Calculated properties

* antifluorite Na2S in Fm-3m: MS2 C33 57.4 GPa, C44 20.4 GPa, C66 20.4 GPa; vs measured: C44 = 21.3 GPa (antifluorite)
* scheelite-type BaWO4 in I41/a: r2SCAN+D4 (remark: the highest polar mode's) Γ-point TO mode frequency 813 1/cm
* perite (PbBiO2Cl): PBE+D3 atomic volume 19.6 Å3/atom; vs measured: volume = 19.49 Å³/atom (diffraction)
* BST50 in Fm-3m: HSEsol calculated band gap E_g 3.31 eV; vs measured: Ba0.5Sr0.5TiO3 (alloy, Pm-3m): optical gap = 3.96 eV (film)
* K2FeGe3Se8 in P21, geometry from r2SCAN plus rVV10 nonlocal correlation: PBE0 calculated minimum direct band gap 2.96 eV; vs measured: band gap = 1.95 eV (monoclinic)
* L21 Ni2ZrAl: DFT (LDA) Ni spin magnetic moment m_s 0.00 μB
* Rb2Cu2TiS4 in P42/mcm: revTPSS atomic volume 22.8 Å3/atom; vs measured: volume = 22.95 Å³/atom (153 K, diffraction)
* LiCa3OsO6 in R-3c: LAK Os spin magnetic moment m_s 1.43 μB; vs measured: ordered moment = 2.2 μB (for Os, neutron powder diffraction)
* tetragonal barium acetylide: B3LYP calculated minimum direct band gap 4.00 eV
* α-cesium chloride: LAK aggregate shear modulus 12.0 GPa, Young's modulus of a randomly oriented polycrystal 30.6 GPa, effective isotropic Poisson ratio 0.278, C11 41.8 GPa, C12 13.5 GPa, C13 13.5 GPa; vs measured: shear modulus = 9.91 GPa (CsCl type, 293 K, Hill average from single-crystal constants, ultrasonic pulse), Young's modulus = 25 GPa (cubic, 293 K, polycrystal average from single-crystal data), Poisson's ratio = 0.264 (isotropic value compiled from measured elastic data), C11 = 36.44 GPa (single crystal, 298 K), C12 = 8.82 GPa (CsCl type, single crystal, 298 K)
* Ba3Bi2TeO9 in P-3c1: BLYP E_form -1.92 eV per atom
* B2 TiCo: DFT (r2SCAN) aggregate shear modulus 91.3 GPa, Young's modulus of a randomly oriented polycrystal 230 GPa, effective isotropic Poisson ratio 0.261, C11 281 GPa, C12 100 GPa, C13 100 GPa; vs measured: shear modulus = 54 GPa, Young's modulus = 143 GPa, C11 = 203 GPa (rectangular parallelepiped resonance), C12 = 129 GPa (rectangular parallelepiped resonance)
* alabandite (manganese monosulfide): r2SCANh calculated band gap E_g 2.76 eV
* zircon-type lutetium orthovanadate, using the r²SCAN-relaxed structure: DD-RSH-CAM with spin-orbit coupling calculated band gap E_g 5.99 eV; vs measured: band gap = 3.79 eV (normal-incidence reflectance maximum)
* δ-yttrium sesquisulfide: vdW-DF2 lattice parameter a 10.361 Å, b-axis length 4.109 Å, c-axis length 18.101 Å, interaxial angle β 98.59 deg
* zinc-blende GaP in F-43m: PBE0 K_0 89 GPa; vs measured: bulk modulus = 88.7 GPa